Calculated properties

crystal & space group & system & method & remark & highest optical phonon frequency at Γ [cm-1] & measured \\
\hline
ZrNb3C4 & Pm-3m & - & PBEsol & without LO-TO splitting & 657 & - \\
ZrSnO4 & I-4m2 & +0.8% biaxial strain in the (001) plane & PET-OMat-S (machine-learned potential) & without LO-TO splitting & 655 & - \\
Hf$_2$In$_2$N & R$\bar{3}$m & at 12 GPa & PET-OMAD-S (machine-learned potential) & without LO-TO splitting & 570 & - \\
cesium hexafluoroaurate(V) (CsAuF$_6$) & R$\bar{3}$m & - & PBE0-1/3+SOC & without LO-TO splitting & 656 & CsAuF6 (R-3): highest zone-centre phonon 640 cm⁻¹ (powder, infrared absorption) \\
SrMgAu$_2$ & P4/mmm & - & PBEsol & without LO-TO splitting & 213 & - \\
Sr4Se3Te & I4/mmm & - & PET-MAD-S 1.6 (machine-learned potential) & without LO-TO splitting & 164 & - \\
AuAs & Cmcm & - & LDA & without LO-TO splitting & 189 & - \\
BaTcN$_3$ & Cmcm & - & SevenNet-l3i5 (machine-learned potential) & without LO-TO splitting & 1204 & - \\
ZnHg2TeSSe & P21, monoclinic & - & PBEsol & without LO-TO splitting & 293 & - \\
phosphorus(III) chloride (PCl$_3$) & P6$_3$ & at 1 GPa & HSE06+D3 & without LO-TO splitting & 517 & - \\
zinc blende magnesium selenide & F$\bar{4}$3m & +1.2% biaxial strain in the (001) plane & PBEsol & without LO-TO splitting & 271 & - \\
lutetium(III) phosphate (LuPO$_4$) & P4/nbm & - & HSE06 & without LO-TO splitting & 1023 & LuPO4 (I41/amd): highest zone-centre phonon 1069 cm⁻¹ (single crystal, polarized micro-Raman at room temperature) \\
ZrNbNiSi$_3$ & Amm2 & - & HSE06 & without LO-TO splitting & 387 & - \\
Ag$_2$InAlS$_2$Se$_2$ & P1 & - & MACE-MPA-0 (machine-learned potential) & without LO-TO splitting & 394 & - \\
YGaAl$_2$N$_4$ & Pmm2 & +3.6% uniaxial strain along [010], other dimensions held & r2SCAN & without LO-TO splitting & 695 & - \\
MgPd$_2$In$_3$ & P6/mmm & - & HSE06 & without LO-TO splitting & 242 & - \\
PdTe2 & Pnnm & on the lattice of NiTe2 & optB88-vdW & without LO-TO splitting & 192 & - \\
C$_2$BiO$_3$ & C2/m & -2.4% biaxial strain in the (100) plane & rVV10 & without LO-TO splitting & 1752 & - \\
barium zinc oxide (BaZnO$_2$) & Cmcm & at 8 GPa & B3LYP & doubtful: differences from other cells or methods may come from unequal k-meshes, smearings or other settings; without LO-TO splitting & 681 & - \\
chromium silicon tritelluride (CrSiTe$_3$) & R$\bar{3}$ & - & rVV10 & without LO-TO splitting & 484 & highest zone-centre phonon 518 cm⁻¹ (at a low temperature, by Raman spectroscopy, on a single crystal) \\
CaSnAs$_2$ & I$\bar{4}$2d & - & r²SCAN+D3(BJ)-ATM & without LO-TO splitting & 246 & - \\
magnesium selenate (MgSeO$_4$) & I$\bar{4}$ & +1.5% biaxial strain in the (001) plane, other dimensions held & PBEsol & without LO-TO splitting & 888 & - \\
HfPd$_2$Ag & I4/mmm & - & r2SCAN & without LO-TO splitting & 178 & - \\
SrCaSn3O8 & Cm & - & r2SCAN & without LO-TO splitting & 626 & - \\
LiAgAsCl$_6$ & C2 & - & r2SCAN & without LO-TO splitting & 341 & - \\
Zr$_6$WPt & I4/mmm & -1.6% uniaxial strain along [110] & PBEsol & without LO-TO splitting & 200 & - \\
Hf$_2$NbMo$_3$ & R$\bar{3}$m & - & PBEsol & without LO-TO splitting & 339 & - \\
BaSr$_3$Mg$_2$As$_4$ & Cm & - & MACE-MPA-0 (machine-learned potential) & without LO-TO splitting & 247 & - \\
potassium tribromide (KBr$_3$) & P$\bar{1}$ & - & PET-OMAD-S (machine-learned potential) & without LO-TO splitting & 174 & - \\
TaVTi$_4$Ga$_2$ & I4/mmm & -1% biaxial strain in the (001) plane & SevenNet-l3i5 (machine-learned potential) & doubtful: it relaxed to a cell whose proportions differ from the given one's by over 8%; without LO-TO splitting & 285 & - \\
LuFCl$_2$ & C2/c & at 16 GPa & r2SCAN & without LO-TO splitting & 583 & - \\
MnCo$_2$Pd & P4mm & - & PET-OMat-S (machine-learned potential) & without LO-TO splitting & 252 & - \\